First-principles data

Crystal & Symmetry & System & Functional & Remark & Result & measured \\
\hline
Mo$_2$RhNi & Pmmm, orthorhombic & - & PET-OMat-S (machine-learned potential) & - & lowest ω$_{opt}$(Γ) (< 0 if imaginary) 110.4 cm⁻¹ & - \\
B3 BeS & - & - & PET-OMat-S (machine-learned potential) & - & atomic volume 14.5 Å³ per atom & - \\
trigonal Se & - & 2 GPa & r²SCAN+D3(BJ) & - & calculated lowest direct bandgap 0.873 eV & Se (P3221) at ambient pressure: smallest direct gap = 1.95 eV (at an unstated temperature) \\
chalcopyrite AgAlS$_2$ & - & 0.5 GPa & r²SCAN+D3(BJ) & - & lowest ω$_{opt}$(Γ) (< 0 if imaginary) 32.87 cm⁻¹; orientationally averaged electronic relative permittivity ε$_r$,∞ 5.310; isotropically averaged refractive index n(λ → ∞) 2.304; n$_e$ − n$_o$ -0.081 & AgAlS2 (chalcopyrite, I-42d) at ambient pressure: refractive index = 2.3 \\
CdHfN$_2$ & I4$_1$/amd, tetragonal & - & SG4 & - & elastic constant C$_{13}$ 137.5 GPa; elastic constant C$_{33}$ 207.1 GPa; elastic constant C$_{44}$ 102.0 GPa; polycrystalline Poisson's ratio ν (Hill average) 0.290; longitudinal wave speed c$_L$ in a polycrystal 5.472 km/s; v$_t$ (polycrystal) 2.973 km/s & - \\
Sc$_2$InN$_3$ & P2/m, monoclinic & - & GGA-PBEsol & without LO-TO splitting & highest optical phonon frequency at Γ 624 cm⁻¹ & - \\
CoPdNi$_4$ & P3m1, trigonal & - & PET-OMat-S (machine-learned potential) & - & Hill-averaged shear modulus G$_H$ 86.14 GPa; isotropic Young's modulus in the Voigt–Reuss–Hill (VRH) scheme 225.2 GPa; elastic constant C$_{11}$ 336.3 GPa; elastic constant C$_{12}$ 138.5 GPa; elastic constant C$_{13}$ 112.3 GPa; elastic constant C$_{33}$ 354.2 GPa & - \\
TiVCr$_4$ & F-43m, cubic & - & r2SCAN meta-GGA & without LO-TO splitting & highest optical phonon frequency at Γ 446 cm⁻¹ & - \\
La$_2$ZnSi & Fm-3m, cubic & lattice fixed to that of La$_2$AgSi & WC & - & mean density of states in a window of roughly ±0.2 eV centred on E$_F$ 0.727 states/eV per atom; average Fermi velocity 3.567 10⁵ m/s & - \\
ScVB$_4$ & Immm, orthorhombic & - & SevenNet-l3i5 (machine-learned potential) & - & E$_f$ -0.77 eV per atom & - \\
Zn4Se3Te & R3m & - & r2SCAN meta-GGA & - & atomic volume 24.2 Å³ per atom & - \\
tetradymite (Bi$_2$Te$_2$S) & - & [11-20]–[0001] shear strain: +2.4% & r²SCAN+rVV10 & without LO-TO splitting & highest optical phonon frequency at Γ 203 cm⁻¹ & - \\
Sn$_3$Ge$_3$S$_2$Se$_2$Te$_2$ & Cm, monoclinic & - & HSE06 hybrid DFT & doubtful: it relaxed to a cell whose proportions differ from the given one's by over 8% & E$_f$ -0.21 eV per atom & - \\
MnRh$_2$Al$_3$ & P4/mmm, tetragonal & (001)-plane biaxial strain: +0.75% & HSE06 hybrid DFT & - & calculated bandgap 0.00 eV & - \\
In$_5$GaP$_4$Sb$_2$ & C222, orthorhombic & - & MACE-MPA-0 (machine-learned potential) & - & elastic-constant Debye temperature T$_D$ 235.2 K & - \\
Nb$_2$PdSi$_2$ & Immm, orthorhombic & - & HSE12s & - & atomic volume 15.0 Å³ per atom & - \\